First-principles data

- Ti8Ba4As8O3 (P4/mmm): r2SCAN D_calc 5.44 g/cc, signed distance to the hull of all other phases (positive above) 39 meV per atom, atomisation energy per atom 4.99 eV per atom, DOS(E_F) 0.25 per eV per atom
- Sc2Si3 (Cmcm): r2SCAN bulk modulus B 103 GPa
- AlCu22Yb6 (Fm-3m): r2SCAN D_calc 9.37 g/cc, signed distance to the hull of all other phases (positive above) 12 meV per atom, atomisation energy per atom 3.69 eV per atom, DOS(E_F) 0.46 per eV per atom
- GeSe (germanium selenide) (Ama2): r2SCAN+D4 D_calc 5.18 g/cc, signed distance to the hull of all other phases (positive above) 35 meV per atom; vs experiment: GeSe (Pnma): density = 5.6 g/cm³
- Li3Ir8Ge5 (Pm-3m): PBEsol, with faces that a learned potential relaxed and DFT didn't E_f (5 nm NP, from slabs relaxed by MLIP, not DFT) -0.142 eV per atom
- Al5Ag6Si6BO24 (P1): r2SCAN E_ST (electron) 1.29 eV, self-trapped electron level depth 2.86 eV, Ag-site electron polaron level below the conduction band edge 2.86 eV
- W2TaTi3C6 (P63mc): r2SCAN modulus of rigidity 227 GPa, tensile modulus 549 GPa
- TiGeO4 (Pmma): r2SCAN+U formation energy from the elements -2.56 eV per atom
- NbAlSe2I5 (C2/m): r2SCAN+rVV10 total magnetic moment per atom 0.00 μ_B/atom
- SrLaAlGeO6 (R3): SCAN mean atomic volume 10.9 A^3/atom
- TaLiS2 (R3m): HSE06+D3 theoretical smallest direct gap 2.25 eV, theoretical band-gap energy (incl. SOC) 1.12 eV, D_calc 7.19 g/cc, signed distance to the hull of all other phases (positive above) 20 meV per atom
- Cu2WO4 (C2/c), (11-1) surface, on: cation: r2SCAN E_ads(H2O) on a metal or metalloid ion -0.66 eV
- InRb2I3F2 (P4/mmm): r2SCAN+rVV10 total magnetic moment per atom 0.00 μ_B/atom
- NiPSe (Pbcn): r2SCAN bulk modulus B 54 GPa
- Al12O17 (P63mc): r2SCAN formation energy from the elements -3.11 eV per atom
- TiAg2S3 (P31m), Cl atom occupying a S lattice site: derived from HSE06, and from the study of a defect (r2SCAN+rVV10, against HSE06's band edges, with one trapped carrier's self-interaction removed) defect formation energy of the ionised donor at the conduction band edge 0.70 eV
- CuAlSi2N4 (I-4): r2SCAN r2SCAN electronic dielectric constant 5.20
- Sn2InI5 (Cmcm): HSE06 theoretical smallest direct gap 1.51 eV
- Ru3BiSb5 (P21): r2SCAN+rVV10 total magnetic moment per atom 0.00 μ_B/atom
- Ga2MgTe4 (I-4): r2SCAN+rVV10 formation energy from the elements -0.57 eV per atom
- AlInSe3 (Cc), (1 0 0)-oriented surface: r2SCAN (remark: may be polar) γ_surf 0.42 J m⁻²
- PbO2 (lead dioxide) (P2/m): r2SCAN mean atomic volume 15.7 A^3/atom; vs experiment: PbO2 (P42/mnm): volume = 13.88 Å³/atom (diffraction)
- Pd2AlGe (P21/m): r2SCAN mean atomic volume 15.7 A^3/atom
- Zn2Na2O3 (P43212): r2SCAN D_calc 4.21 g/cc, signed distance to the hull of all other phases (positive above) -16 meV per atom, atomisation energy per atom 3.53 eV per atom